TbCd (Pm-3m): theory against experiment

Volume
- calculated, r²SCAN: 26.11 Å³/atom
- expt.: 26.03 Å³/atom (diffraction)